Calculated properties

Formula, Symmetry, Method, Remark, Result, experimental value
Ag₂La₂MgTe₅, R3m, HSE06, -, theoretical minimum direct energy gap 2.17 eV, -
CsNaBiSb, P2₁2₁2₁, HSE06, -, theoretical minimum direct energy gap 0.44 eV, -
CaMg₂AlN₃, P6₃/mmc, HSE06, -, theoretical minimum direct energy gap 2.34 eV, "band gap 3.54 eV (hexagonal layered, split Al site, powder, 300 K, diffuse reflection spectroscopy)"
CsCdSbTe₂S, Cmc2₁, HSE06, -, theoretical minimum direct energy gap 1.55 eV, -
LiGeBO₄, I4̄, HSE06, -, theoretical minimum direct energy gap 7.08 eV, -
K₃U₄O₁₂, R3̄m, r2SCAN+U, -, theoretical minimum direct energy gap 1.52 eV, -
Cu₂MgZrO₄, C2/m, r2SCANh, -, theoretical minimum direct energy gap 2.97 eV; calculated density 5.06 g/cc, -
CsLa₂CuSe₆, C2/m, HSE06, -, theoretical minimum direct energy gap 1.64 eV, -
ErAgTe₂, P3m1, HSE06, 4f levels left out, theoretical minimum direct energy gap 2.53 eV, -
AgCuIn₂S₄, I4̄, HSE06, -, theoretical minimum direct energy gap 1.32 eV; calculated density 4.75 g/cc; signed distance to the hull of all other phases (positive above) 7 meV per atom, -
Zr₂TiSe₂S₄, P3̄m1, HSE06, -, theoretical minimum direct energy gap 0.79 eV, -
CsAuF2, I4/mcm, HSE06, -, theoretical minimum direct energy gap 4.79 eV; calculated density 6.11 g/cc, -
Rb₂ZnPdF₆, I4/m, HSE06, -, theoretical minimum direct energy gap 3.48 eV, -
Ba₂RhNbO₆, Cmcm, HSE06, -, theoretical minimum direct energy gap 1.81 eV, -
Rb₂HgPdCl₆, I4/mmm, HSEsol, -, theoretical minimum direct energy gap 2.73 eV; calculated density 4.02 g/cc; signed distance to the hull of all other phases (positive above) 34 meV per atom, -
RbFe₂O₄, I4̄, r2SCAN, -, theoretical minimum direct energy gap 0.80 eV, -
CdTeO₃, Pnma, r2SCAN+rVV10, -, theoretical minimum direct energy gap 3.46 eV, -
KMgBe₃F₉, P6̄, HSE06, -, theoretical minimum direct energy gap 9.24 eV, -
(C2H10N2)(Br2)Br2, C2/c, HSE06+D3, -, theoretical minimum direct energy gap 3.57 eV; calculated density 2.74 g/cc, -
ThMnPN, P4/nmm, r2SCAN, -, theoretical minimum direct energy gap 1.04 eV, -
CsAu, Fm-3m, HSE06, -, theoretical minimum direct energy gap 2.50 eV, -
CdGaCl4, P-1, HSE06, -, theoretical minimum direct energy gap 3.87 eV, -
Cr₃W₂O₁₅, C2, r2SCAN, -, theoretical minimum direct energy gap 2.28 eV, -
Rb₂ScInF₆, Fm3̄m, HSE06, -, theoretical minimum direct energy gap 4.77 eV, -
LaTaF₈, Cccm, HSE06, -, theoretical minimum direct energy gap 7.26 eV, -
SrSiAsP, I2₁2₁2₁, HSE06, -, theoretical minimum direct energy gap 1.71 eV, -
Cs₃AgTe₂, R3̄c, HSE06, -, theoretical minimum direct energy gap 2.65 eV, -
RbNdSe₂, R3̄m, PBE, 4f levels left out, theoretical minimum direct energy gap 2.43 eV, -
Mg3SiO4F2, Pnma, HSE06, -, theoretical minimum direct energy gap 7.19 eV, -
Tl₂Au₄S₃, Pmmn, HSE06, -, theoretical minimum direct energy gap 1.68 eV, -
LaSBr, P2₁/c, HSE06, -, theoretical minimum direct energy gap 3.75 eV, -
AuIrF8, C2, r2SCAN, -, theoretical minimum direct energy gap 0.59 eV, -